Simulation summary

According to DFT (PBEsol), La3SnO2 (Fmmm) has a volume of 22.9 Å³ per atom.
At the MS0 level, Sc2C (R-3m) shows a volume of 17.9 Å³ per atom.
At the DFT (PBEsol) level, AuLaSe2 (Pnnm) (-4.5% biaxial strain in the (010) plane) shows a volume of 26.4 Å³ per atom.
According to HSE06+D3(BJ), VNIF3 (P-1) has a volume of 18.6 Å³ per atom.
At the Tersoff (force field) level, ZnO (P63mc) (-1% biaxial strain in the (11-20) plane) shows a volume of 11.7 Å³ per atom.
At the PET-OMAD-S (machine-learned potential) level, TiB (Pnma) shows a volume of 10.4 Å³ per atom. Experimentally, it has a volume of 10.67 Å³/atom (diffraction).
At the EAM (force field) level, Pt4AgTiCu4 (Pmmm) (remark: doubtful: it relaxed to a cell whose proportions differ from the given one's by over 8%) shows a volume of 13.8 Å³ per atom.
At the DFT (r2SCAN) level, ilmenite CdSnO3 (R-3) (-2.4% biaxial strain in the (10-10) plane) shows a volume of 12.7 Å³ per atom.
At the DFT (PBEsol) level, Rh3Ru (Pm-3m) shows a volume of 13.4 Å³ per atom.
According to PET-MAD-S 1.6+D3(BJ) (machine-learned potential), Bi2As3P3S12 (Pm) has a volume of 22.4 Å³ per atom.
According to DFT-LDA, L10 AlTi has a volume of 15.3 Å³ per atom.
At the DFT-LDA level, Pt4Mo (I4/m) shows a volume of 14.8 Å³ per atom.